Sr$_2$SnS$_3$Se [No. 40], neutral H interstitial ($\mathrm{H_{i}}$), 28-atom simulation cell by DFT-HSE06 -> computed largest eigenvalue gap in the neighborhood of the Fermi level 1.434 eV, computed energy separation between the highest filled and lowest empty states 0.918 eV, total magnetic moment per cell 1 μB, highest spin moment of any atom 0.190 μB
PbCdZn$_2$Se$_4$ [No. 82] by DFT-HSE06 -> computed largest eigenvalue gap in the neighborhood of the Fermi level 1.581 eV, computed energy separation between the highest filled and lowest empty states 1.581 eV
KLaGeSe4 [P21], neutral Se vacancy (site 2 of 4), 28-atom cell by DFT-HSE06 -> computed largest eigenvalue gap in the neighborhood of the Fermi level 2.363 eV, computed energy separation between the highest filled and lowest empty states 2.363 eV
Mg$_2$PN$_3$ [No. 36] by DFT-HSE06 -> computed largest eigenvalue gap in the neighborhood of the Fermi level 5.125 eV, computed energy separation between the highest filled and lowest empty states 5.125 eV; vs measured: band gap 5.0 eV (powder, diffuse reflectance)
NaBa$_4$B$_3$N$_6$ [No. 229] by WC -> computed largest eigenvalue gap in the neighborhood of the Fermi level 2.022 eV, computed energy separation between the highest filled and lowest empty states 2.022 eV
Cs$_6$Na$_3$Ir$_3$O$_2$Cl$_{16}$ [No. 1], middle pair by DFT-r2SCAN (remark: doubtful) -> computed largest eigenvalue gap in the neighborhood of the Fermi level 0.724 eV
MoO$_3$-II [No. 11] by DFT-HSE06 -> computed largest eigenvalue gap in the neighborhood of the Fermi level 3.282 eV, computed energy separation between the highest filled and lowest empty states 3.282 eV; vs measured: MoO3 (Pnma): optical gap 3.0 eV (optical absorption)
Ga$_5$Al$_3$As$_7$Sb [No. 6] by DFT-HSE06 -> computed largest eigenvalue gap in the neighborhood of the Fermi level 1.136 eV, computed energy separation between the highest filled and lowest empty states 1.136 eV
glaserite-type K$_3$NaMo$_2$O$_8$ [No. 164] by r²SCANh -> computed largest eigenvalue gap in the neighborhood of the Fermi level 6.014 eV, computed energy separation between the highest filled and lowest empty states 6.014 eV
InAl3B2P6 [P1] by SCAN+rVV10 -> computed largest eigenvalue gap in the neighborhood of the Fermi level 0.832 eV, computed energy separation between the highest filled and lowest empty states 0.832 eV
CaAl$_2$S$_2$Se$_2$ [No. 66], neutral Al vacancy ($\mathrm{V_{Al}}$), 56-atom simulation cell by DD-PBE0 -> computed largest eigenvalue gap in the neighborhood of the Fermi level 1.501 eV, computed energy separation between the highest filled and lowest empty states 1.448 eV, total magnetic moment per cell 1 μB, highest spin moment of any atom 0.472 μB
MgHfTi$_2$O$_7$ [No. 5], neutral Ti vacancy ($\mathrm{V_{Ti}}$), 33-atom simulation cell by DFT-PBEsol (remark: doubtful) -> computed largest eigenvalue gap in the neighborhood of the Fermi level 2.543 eV
Ag$_2$TeS$_3$ [No. 9], Cd substitutional on Ag ($\mathrm{Cd_{Ag}}$) (site 1 of 2), 1/12 substitution by DFT-HSE06 -> computed largest eigenvalue gap in the neighborhood of the Fermi level 1.078 eV, computed energy separation between the highest filled and lowest empty states 0.000 eV
HgZn$_2$S$_2$Se [No. 160] by DFT-HSE06 -> computed largest eigenvalue gap in the neighborhood of the Fermi level 1.001 eV, computed energy separation between the highest filled and lowest empty states 1.001 eV
Cu$_2$Al$_2$S$_3$Se [No. 5] by SCAN+rVV10 -> computed largest eigenvalue gap in the neighborhood of the Fermi level 1.980 eV, computed energy separation between the highest filled and lowest empty states 1.980 eV
MgCdSSe [No. 8], Na substitutional on Mg ($\mathrm{Na_{Mg}}$) (next to 1 S and 3 Se), 1/8 substitution by DD-r²SCANH -> computed largest eigenvalue gap in the neighborhood of the Fermi level 2.263 eV, computed energy separation between the highest filled and lowest empty states 0.000 eV, total magnetic moment per cell 1 μB, highest spin moment of any atom 0.314 μB
tetragonal PbTiO$_3$, C substitutional on O ($\mathrm{C_{O}}$) (1-fold site), 1/18 substitution by DFT-PBEsol (remark: doubtful) -> computed largest eigenvalue gap in the neighborhood of the Fermi level 0.357 eV
VB$_2$F$_8$ [No. 12], neutral B vacancy ($\mathrm{Vac_{B}}$), 33-atom simulation cell by HSE06+D3(BJ) (remark: doubtful) -> computed largest eigenvalue gap in the neighborhood of the Fermi level 2.438 eV
Ba$_4$P$_2$S [No. 141], Sb substitutional on P ($\mathrm{Sb_{P}}$), 1/8 substitution by WC -> computed largest eigenvalue gap in the neighborhood of the Fermi level 1.058 eV, computed energy separation between the highest filled and lowest empty states 1.058 eV
Zr$_3$S$_2$Se$_4$, 2D form by r²SCAN+rVV10 -> computed largest eigenvalue gap in the neighborhood of the Fermi level 0.930 eV, computed energy separation between the highest filled and lowest empty states 0.930 eV
calciotantite (CaTa$_4$O$_{11}$) by MS-PBEl -> computed largest eigenvalue gap in the neighborhood of the Fermi level 3.833 eV, computed energy separation between the highest filled and lowest empty states 3.833 eV; vs measured: band gap 4.4 eV (powder)
LiP [P21/c], Ca substituting for Li (9-fold site), 1 in 32 by DFT-HSE06 -> computed largest eigenvalue gap in the neighborhood of the Fermi level 1.319 eV, computed energy separation between the highest filled and lowest empty states 0.000 eV
CaV2O6 [C2/m] by LDA+U+SOC -> computed largest eigenvalue gap in the neighborhood of the Fermi level 3.157 eV, computed energy separation between the highest filled and lowest empty states 3.157 eV
Ga$_3$SiCN$_3$ [No. 6], S substitutional on N ($\mathrm{S_{N}}$) (site 3 of 3), 1/12 substitution by DFT (LDA) -> computed largest eigenvalue gap in the neighborhood of the Fermi level 2.329 eV, computed energy separation between the highest filled and lowest empty states 0.000 eV